{"compound": "RhCo6Ni5", "space_group": "P3m1", "method": "MACE-MPA-0 (machine-learned potential)", "volume [Å³ per atom]": 11}
{"compound": "IrCuF8", "space_group": "Imm2", "system": "-0.75% uniaxial strain along [100]", "method": "GGA-PBE", "net magnetic moment [μB per atom]": 0.2}
{"compound": "CdGa2As2", "space_group": "Cmmm", "method": "r2SCAN+D3(BJ)", "density [g/cm³]": 6.583, "mean distance to the nearest neighbour [Å]": 2.626, "lattice constant a [Å]": 3.822, "lattice constant b [Å]": 19.67, "lattice constant c [Å]": 2.695, "mean distance from the As site to its 8 nearest neighbours [Å]": 2.951}
{"compound": "MoSSe", "space_group": "P-6m2", "system": "-0.8% uniaxial strain along [1-100]", "method": "DFT-LDA", "lowest optical phonon at the zone centre (negative if imaginary) [cm⁻¹]": 32.37}
{"compound": "TiNi3Si3Ge", "space_group": "Pm", "method": "GGA-PBE", "density of states within about 0.2 eV of the Fermi level [states/eV per atom]": 0.580}
{"compound": "ordered CuS0.5Se0.5", "space_group": "P3m1", "system": "-1.5% uniaxial strain along [11-20]", "method": "DFT-LDA", "density of states within about 0.4 eV of the Fermi level [states/eV per atom]": 0.326}
{"compound": "TaNbSe3", "space_group": "P21/m", "system": "-3% uniaxial strain along [010]", "method": "GGA-PBE", "longest distance from Ta to its first shell of neighbours [Å]": 2.739, "mean transverse strain [%]": 0.694}
{"compound": "MgTi11Si8", "space_group": "P4/m", "system": "+1.6% biaxial strain in the (001) plane", "method": "GGA-PBEsol", "density of states within about 0.4 eV of the Fermi level [states/eV per atom]": 0.748}
{"compound": "ordered SnS0.5Te1.5", "space_group": "P3m1", "method": "r2SCAN+rVV10", "density of states within about 0.2 eV of the Fermi level [states/eV per atom]": 0.480}
{"compound": "CoAl7", "space_group": "P-6m2", "method": "GGA-PBEsol", "density of states within about 0.2 eV of the Fermi level [states/eV per atom]": 0.439, "spin polarisation near the Fermi level [%]": -10.22, "largest spin moment on one atom [μB]": 0.410}
{"compound": "WMo3", "space_group": "P2/m", "system": "+3% uniaxial strain along [100]", "method": "GGA-PBE", "density of states within about 0.2 eV of the Fermi level [states/eV per atom]": 0.585, "mean Fermi velocity [10⁵ m/s]": 6.906, "energy relative to the unstrained cell [meV/atom]": 11.58, "uniaxial stress, positive in tension [GPa]": 7.911}
{"compound": "MgPb3O4", "space_group": "I4mm", "system": "+2.25% biaxial strain in the (001) plane", "method": "rev-vdW-DF2", "lattice constant a [Å]": 5.821, "density [g/cm³]": 7.558, "mean distance to the nearest neighbour [Å]": 2.158, "shortest distance from Pb to its first shell of neighbours [Å]": 2.363, "longest distance from Pb to its first shell of neighbours [Å]": 2.374, "strain normal to the (001) plane [%]": -4.262}
{"compound": "ordered Sc0.25Al0.75N", "space_group": "Cm", "system": "on the lattice of GaAl3N4", "method": "SCAN", "remark": "doubtful", "hole mass (harmonic mean over directions) [m_e]": 4.001}
{"compound": "Ir3Al", "space_group": "Pm-3m", "method": "AM05", "formation energy [eV per atom]": -0.3}
{"compound": "ordered NbAs0.25P0.75", "space_group": "C2", "system": "-2% biaxial strain in the (010) plane", "method": "GGA-PBEsol", "lattice constant a [Å]": 4.643, "lattice constant b [Å]": 11.60, "lattice constant c [Å]": 4.643, "density [g/cm³]": 7.168, "mean distance to the nearest neighbour [Å]": 2.506, "shortest distance from Nb to its first shell of neighbours [Å]": 2.495}
{"compound": "β-gallium mononitride", "method": "r²SCAN", "remark": "without LO-TO splitting", "highest zone-center phonon frequency [cm⁻¹]": 546, "lab value": "highest zone-centre phonon 552 cm⁻¹"}
{"compound": "ZnCdO2", "space_group": "P4/mmm", "method": "GGA-PBEsol", "remark": "without LO-TO splitting", "highest zone-center phonon frequency [cm⁻¹]": 472}
{"compound": "1T-HfS2", "space_group": "P-3m1", "system": "+0.75% shear strain between [1-100] and [0001]", "method": "PBE+D3(BJ)", "energy relative to the unstrained cell [meV/atom]": 0.048, "shear stress [GPa]": 0.099}
{"compound": "LaFe2P2", "space_group": "I4/mmm", "system": "-1.6% biaxial strain in the (001) plane", "method": "MACE-MPA-0 (machine-learned potential)", "volume [Å³ per atom]": 16}
{"compound": "Ba3HfTi2O9", "space_group": "P4/mmm", "method": "r²SCAN", "density [g/cm³]": 6.878, "mean distance to the nearest neighbour [Å]": 2.169, "lattice constant a [Å]": 4.068, "lattice constant c [Å]": 12.11, "mean distance from the Ti site to its 6 nearest neighbours [Å]": 2.012}
{"compound": "SnS", "space_group": "Pnma", "system": "-2.4% biaxial strain in the (010) plane", "method": "HSE", "calculated band gap [eV]": 1.1, "lab value": "unstrained SnS (orthorhombic (GeS-type, Pnma)): band gap 1.09 eV (single crystal, 300 K, optical absorption)"}
{"compound": "β-YPS", "space_group": "C2/m", "method": "GGA-PBE", "calculated smallest direct gap [eV]": 5.023}
{"compound": "WMoS2Se2", "space_group": "P-6m2", "system": "-1% biaxial strain in the (0001) plane", "method": "PBE+D3(BJ)", "volume [Å³ per atom]": 18}
{"compound": "BeCdNCl", "space_group": "P3m1", "system": "at 20 GPa", "method": "GW (G0W0 from PBE)", "calculated band gap [eV]": 1.4}